DFT results

crystal, space group, system, experiment, method, remark, highest zone-center phonon [cm-1]
SrPdF6, Fm-3m, -, -, GGA-PBEsol, without LO-TO splitting, 610
chalcopyrite MgSiN2, I-42d, +4.5% uniaxial strain along [110], "unstrained MgSiN2 (wurtzite-derived orthorhombic, Pna21): highest zone-centre phonon = 1026 cm⁻¹ (powder, Raman)", r²SCAN, without LO-TO splitting, 880
Be2HgZn3O6, P3m1, -, -, MACE-MPA-0 (machine-learned potential), without LO-TO splitting, 899
monoclinic barium calcium tungstate (Ba2CaWO6), No. 12, uniaxially strained by -1% along [001], "unstrained Ba2CaWO6 (I4/m): highest zone-centre phonon = 834 cm⁻¹ (powder, Raman)", r²SCAN, without LO-TO splitting, 835
hexagonal Cu3Al, No. 194, -, -, r²SCAN, without LO-TO splitting, 315
cubic Ba2SrSO6, No. 225, -, -, PET-OMAD-S (machine-learned potential), without LO-TO splitting, 733
cubic ZrTiZn4, No. 216, biaxially strained by +2.25% in the (001) plane, -, r²SCAN, without LO-TO splitting, 276
tetragonal Ag2CaO4, No. 88, -, -, r²SCAN, without LO-TO splitting, 610
orthorhombic NaLi2Zr3Rh3Sn3, No. 44, under an applied pressure of 12 GPa, -, HSE, without LO-TO splitting, 438
trigonal AlGa3P4, No. 156, -, -, GFN1-xTB (tight binding), without LO-TO splitting, 383
tetragonal MoCo4Al3, No. 123, -, -, HSE, without LO-TO splitting, 361
tetragonal Sc2GaN3, No. 139, biaxially strained by -1% in the (001) plane, -, r²SCAN, without LO-TO splitting, 659
cubic Nb2VMo, No. 216, -, -, r²SCAN, without LO-TO splitting, 256
BaTiF6, Cmme, -, -, r2SCAN+D3(BJ), without LO-TO splitting, 585
hcp aluminum, No. 194, -, -, PET-OMAD-S (machine-learned potential), without LO-TO splitting, 306
orthorhombic Y5SbP4, No. 71, [010]–[001] shear strain: +2.25%, -, GGA-PBEsol, without LO-TO splitting, 302
cubic Mg2Sc6O, No. 225, -, -, HISS, without LO-TO splitting, 334
rhombohedral CuZn5, No. 155, -, -, r²SCAN, without LO-TO splitting, 234
tetragonal dicobalt boride (Co2B), No. 140, biaxially strained by +1.6% in the (001) plane, -, GGA-PBEsol, without LO-TO splitting, 499
monoclinic Ta6O, No. 12, under an applied pressure of 20 GPa, -, HSE, without LO-TO splitting, 735
Cu2PbTe3, Imm2, -, -, r²SCAN, without LO-TO splitting, 172
rhombohedral GeSi8C, No. 160, biaxially strained by +1% in the (10-10) plane, -, GGA-PBEsol, without LO-TO splitting, 713
rhombohedral Ca2Rh3As, No. 166, biaxially strained by -1% in the (0001) plane, -, HSE, without LO-TO splitting, 278
HfTiSi, P4/nmm, -, -, r²SCAN, without LO-TO splitting, 364